Simulation summary

BaMoS3 (space group P63/mmc) / CHGNet 0.3.0 (machine-learned potential) (remark: doubtful: it relaxed to a cell whose proportions differ from the given one's by over 8%) / atomic volume: 23.1 Å³ per atom
SnGeO4 (space group Cmmm) / DFT-PBE / atomic volume: 11.3 Å³ per atom
Mg12As6BiP (space group R-3m, rhombohedral) / PET-OMAD-S (machine-learned potential) / atomic volume: 24.0 Å³ per atom
Ge2BiSbSe5 (space group Cm, monoclinic) / DFT-PBEsol / atomic volume: 26.2 Å³ per atom
Li2CoAlO4 (space group C2/m, monoclinic) / PET-OMat-S+D3(BJ) (machine-learned potential) / atomic volume: 7.9 Å³ per atom
Ba2ZrTiO6 (space group Fm-3m) / DFT-PBE / atomic volume: 14.0 Å³ per atom
ordered Mg0.5Zn0.5Cl2 (space group C2/m, monoclinic) / PBE+D3 / atomic volume: 22.0 Å³ per atom
ordered PtSSe0.5Te0.5 (space group Cm, monoclinic) / PET-OMat-S (machine-learned potential) (remark: doubtful: it relaxed to a cell whose proportions differ from the given one's by over 8%) / atomic volume: 22.0 Å³ per atom
ordered Sc0.5Al0.25In0.25N (space group Pmm2, orthorhombic) / PET-OMat-S+D3(BJ) (machine-learned potential) / atomic volume: 10.9 Å³ per atom
TiGe2O6 (space group C2, monoclinic) / MACE-MPA-0 (machine-learned potential) / atomic volume: 16.3 Å³ per atom
ordered Sn0.25Ge0.75S0.25Se0.75 (space group R3m, rhombohedral) / rev-vdW-DF2 / atomic volume: 23.4 Å³ per atom
Mg2GeSiN4 (space group P21) / DFT (LDA) / atomic volume: 11.0 Å³ per atom
ordered W0.6Mo0.4Si2 (space group C2/m, monoclinic) / DFT-PBEsol / atomic volume: 13.4 Å³ per atom
CdI2-type SnSe2 / PBE+D3 / atomic volume: 26.9 Å³ per atom; vs observed: volume 25.73 Å³/atom (diffraction)
BaCaRuO4 (space group I4mm, tetragonal) / SevenNet-l3i5 (machine-learned potential) / atomic volume: 14.5 Å³ per atom
ordered In0.25Ga0.5Al0.25P (space group Amm2, orthorhombic) / GFN1-xTB (tight binding) / atomic volume: 22.9 Å³ per atom
ordered In0.25Ga0.75Se0.5S0.5 (space group Pm, monoclinic) / SevenNet-0+D3(BJ) (machine-learned potential) / atomic volume: 24.6 Å³ per atom
1T-HfS2 / SevenNet-0+D3(BJ) (machine-learned potential) / atomic volume: 21.4 Å³ per atom
rock-salt InN / DFT (r2SCAN) / atomic volume: 12.7 Å³ per atom; vs observed: InN (P63mc): volume 15.39 Å³/atom (diffraction)
o-SiP2 (space group Pbam, orthorhombic) / PET-MAD-S 1.6+D3(BJ) (machine-learned potential) / atomic volume: 20.1 Å³ per atom; vs observed: SiP2 (Pa-3): volume 15.36 Å³/atom (diffraction)
L10 FeNi / PET-OMat-S (machine-learned potential) / atomic volume: 11.2 Å³ per atom; vs observed: volume 11.49 Å³/atom (diffraction)
In2GaAlN4 (space group I-4) / GFN1-xTB (tight binding) / atomic volume: 14.7 Å³ per atom
PbLi2Sn (space group Fm-3m) / DFT-PBE / atomic volume: 21.6 Å³ per atom
Cr2GaC MAX phase (space group P63/mmc) / MACE-MPA-0 (machine-learned potential) / atomic volume: 11.2 Å³ per atom
ZrTa6 (space group R-3, rhombohedral) / PET-OMAD-S (machine-learned potential) / atomic volume: 18.1 Å³ per atom
Sr2CuO2Br2 (space group I4/mmm, tetragonal) / DFT (LDA) (remark: doubtful: it relaxed to a cell whose proportions differ from the given one's by over 8%) / atomic volume: 18.2 Å³ per atom; vs observed: volume 19.50 Å³/atom (diffraction)
Ag2In3 (space group P-3m1, trigonal) / DFT (r2SCAN) / atomic volume: 22.9 Å³ per atom
ordered Sn0.375Ge0.625 (space group R3, rhombohedral) / DFT (r2SCAN) / atomic volume: 25.0 Å³ per atom
ordered SnTe0.25Se0.75 (space group Pm-3m, cubic) / PET-MAD-S 1.6 (machine-learned potential) / atomic volume: 28.8 Å³ per atom
antiperovskite Ca3SnO (space group Pm-3m, cubic) / MACE-MPA-0 (machine-learned potential) / atomic volume: 23.1 Å³ per atom; vs observed: volume 22.59 Å³/atom (diffraction)
IrCoNiSi6 (space group I4mm, tetragonal) / DFT-PBEsol / atomic volume: 13.5 Å³ per atom
ordered GeS0.5Se0.5 (space group Pmn21, orthorhombic) / rev-vdW-DF2 / atomic volume: 22.2 Å³ per atom